Calculated properties

At the DFT (PBE) level, antiperovskite Ca$_{3}$PbO (under 1 GPa) shows a lowest optical-branch frequency at the BZ center (negative for an imaginary mode) of 93.15 cm-1.

At the DFT-LDA level, Ca$_{6}$CoPdTi$_{2}$O$_{12}$ (R32) (remark: doubtful: it includes the strain energy of another functional's geometry) shows a formation energy from the elements of -2.91 eV/atom.

At the PBE0@PBE level, stishovite (silicon dioxide) (under uniaxial strain of +4.5% in the [110] direction, other dimensions fixed) shows a theoretical E$_{gap}$ of 7.59 eV. As measured, unstrained SiO2 (P42/mnm) has an optical gap of 8.75 eV (single crystal, 290 K, optical absorption threshold).

According to DFT (PBEsol), NbWGeSi$_{3}$ (Amm2) ((100) in-plane biaxial strain of +1.2%) has an average DOS within approximately ±0.2 eV of the Fermi level of 0.271 states/eV per atom, an E(ε) − E(0) of 6.397 meV/atom and an average in-plane stress (σ$_{xx}$ + σ$_{yy}$)/2 (tensile > 0) of 5.860 GPa.

According to DFT-LDA, delta-titanium dihydride (Fm$\bar{3}$m) has an average DOS within approximately ±0.2 eV of the Fermi level of 0.586 states/eV per atom and an avg. Fermi velocity v$_{F}$ of 1.899 10⁵ m/s.

At the DFT (PBEsol) level, TiWO$_{5}$ (I4mm) (remark: doubtful) shows a hole effective mass m$_{h}$* harmonically averaged over directions of 1.419 m_0.

At the vdW-DF level, dicopper oxide (Pn$\bar{3}$m) shows a theoretical direct band gap of 0.426 eV. In the lab, it shows a band gap of 2.17 eV (0 K, direct).

According to DFT-LDA, a 2D slab of zirconium ditelluride has a vacuum work function of 5.11 eV.

According to GFN1-xTB (tight binding), ordered W$_{0.5}$Mo$_{0.5}$S$_{2}$ (P$\bar{6}$m2) ((0001) in-plane biaxial strain of -1.2%) (remark: doubtful: it relaxed to a cell whose proportions differ from the given one's by over 8%) has a hole effective mass m$_{h}$* harmonically averaged over directions of 0.788 m_0, an E(ε) − E(0) of 3.418 meV/atom and an average in-plane stress (σ$_{xx}$ + σ$_{yy}$)/2 (tensile > 0) of -2.675 GPa.

According to r²SCAN+rVV10, SnReSe$_{2}$Te$_{2}$ (Pm) (under 1.5 GPa) has a cell parameter a of 5.915 Å, a lattice parameter b of 3.476 Å, a cell length c of 7.265 Å, a density ρ of 8.021 g cm⁻³, a ⟨d$_{NN}$⟩ of 2.599 Å and a shortest Sn nearest-neighbour distance of 2.756 Å.

According to PBEsol+D3(BJ), ordered SnS$_{0.75}$Se$_{1.25}$ (Cm) (remark: doubtful) has a conduction-band effective mass of 0.28 m_0.

At the rVV10 level, ScBN$_{2}$ (P$\bar{6}$m2) (with the lattice vectors of AlBN$_{2}$) shows a ⟨d$_{NN}$⟩ of 1.664 Å and a mean Sc-site bond distance (CN = 3) of 1.664 Å.